Simulation summary

GGA-PBEsol run on trigonal Ga₂MnGeTe₅ (space group P3m1) finished: net moment = 0.41 μB/atom
WC run on orthorhombic FeCo₃ (space group Cmmm) finished: net moment = 1.84 μB/atom
GGA-PBEsol run on NaTiNBr (space group R3m), +2% biaxial strain in the (11-20) plane finished: net moment = 0.24 μB/atom
SCAN run on hexagonal PrHg₂ (space group P6/mmm), +3.6% [1-100]/[0001] shear strain (remark: not the ground state; doubtful: it relaxed to a cell whose proportions differ from the given one's by over 8%) finished: net moment = 0.86 μB/atom
PBE+U run on Ca4MnO6 (space group R-3c) finished: net moment = 0.00 μB/atom
vdW-DF-cx run on hexagonal LaCrGe₃ (space group P6₃/mmc), +3% uniaxial strain parallel to [11-20] finished: net moment = 0.27 μB/atom; vs measured: unstrained LaCrGe3 (hexagonal, P63/mmc): saturation moment per atom 0.25 μB
rVV10 run on triclinic FeC₂N₂S₂ (space group P-1), ε_biax = -1.6% in the (001) plane finished: net moment = 0.00 μB/atom
GGA-PBEsol run on monoclinic Fe₇Co (space group P2/m), -3% strain along [010], no Poisson relaxation finished: net moment = 2.14 μB/atom